[revTPSS] W5B21 [P63/m]: enthalpy of formation = -0.24 eV/atom
[RPBE] Nb2C [Pnma]: enthalpy of formation = -0.50 eV/atom; vs lab value: Nb2C (phase not stated): formation enthalpy -45.4 kcal/mol (298 K)
[B3LYP] YPtSb [F-43m]: calculated band gap = 0.69 eV; vs lab value: band gap 0.16 eV (high-temperature resistivity)
[r2SCAN0] HfNiSn half-Heusler: calculated band gap = 1.16 eV; vs lab value: band gap 0.49 eV (roughly, above 200 K, from the activation of conduction, on a single crystal)
[r2SCANh] K₂WO₄ [C2/m, No. 12]: calculated band gap = 6.07 eV
[BLYP] RuO2 [P42/mnm] (remark: without LO-TO splitting): maximum zone-center phonon frequency (no LO-TO splitting) = 650 cm⁻¹; vs lab value: highest zone-centre phonon 716 cm⁻¹ (rutile, single crystal, B2g, highest of Raman-active modes only, Raman scattering)
[revPBE+D3] tetragonal CsO₂ [I4/mmm, No. 139]: magnetic moment = 0.33 μ_B/atom
[PET-OMATPES (a learned potential that was trained on r2SCAN), at its own relaxed structure and not DFT's] half-Heusler TiPtSn [F-43m]: volume per atom = 19.8 Å³ per atom; vs lab value: volume 19.48 Å³/atom (diffraction)
[SCAN] Ba₅In₄Te₄S₇ [Imm2, No. 44]: cell parameter a = 4.401 Å, lattice parameter b = 39.410 Å, lattice constant c = 7.411 Å; vs lab value: a = 4.376, b = 39.11, c = 7.345 Å (293 K, diffraction, on the paper's own axes)
[DFT (PBE)] monoclinic CuF₂: volume per atom = 12.4 Å³ per atom; vs lab value: volume 11.45 Å³/atom (diffraction)
[PBE+D3] ottemannite Sn2S3 [Pnma]: calculated band gap = 0.45 eV; vs lab value: band gap 1.1 eV
[LAK] rock salt TiN [Fm3̄m, No. 225]: volume per atom = 9.7 Å³ per atom; vs lab value: volume 9.51 Å³/atom (diffraction)
[PBE0] 2H-ZnS: c33 = 145 GPa, c44 = 29.3 GPa, c66 = 33.8 GPa; vs lab value: C33 138 GPa (single crystal, ultrasonic), C44 28.6 GPa, C66 32.4 GPa
[HSE06 with spin-orbit coupling] δ-NaAsSe₂, lattice parameters and atomic positions from r2SCAN+rVV10: calculated band gap = 1.62 eV; vs lab value: NaAsSe2 (Pc): band gap 1.75 eV (powder, optical absorption edge)
[DFT (PBEsol)] Ag₃VO₄ [C2/c, No. 15]: enthalpy of formation = -1.11 eV/atom
[DFT (LDA)] B20 MnSi: cell parameter a = 4.429 Å; vs lab value: a = 4.556 Å (diffraction)
[DFT (PBE)] KSbSe₂ [P1̄, No. 2]: calculated band gap = 1.15 eV
[DFT (PBEsol)] Ta₄AlC₃ MAX phase: volume per atom = 12.6 Å³ per atom; vs lab value: volume 12.64 Å³/atom (293 K, diffraction)
[B3LYP] NaInSe₂ [R3̄m, No. 166], r²SCAN-relaxed geometry: calculated smallest valence-to-conduction band separation at the same k-point = 2.37 eV
[DFT (PBEsol)] NiNb₂O₆ [Pbcn, No. 60]: volume per atom = 10.9 Å³ per atom; vs lab value: volume 11.16 Å³/atom (diffraction)
[r2SCAN0] Sr₂Si₅N₈ [Pmn2₁, No. 31]: enthalpy of formation = -1.43 eV/atom
[HSE06+D3] double perovskite Ca₃WO₆: calculated band gap = 4.81 eV; vs lab value: band gap 3.6 eV (powder, diffuse reflectance)
[r2SCAN+D3] Rb₂CuVS₄ [Fddd, No. 70]: cell parameter a = 5.403 Å, lattice parameter b = 13.220 Å, lattice constant c = 23.167 Å; vs lab value: a = 5.448, b = 13.31, c = 23.431 Å (293 K, diffraction, on the paper's own axes)
[DFT (PBE)] Cs₃Sb₂Br₉ [P3̄m1, No. 164]: calculated band gap = 2.01 eV; vs lab value: optical gap 2.3 eV (powder)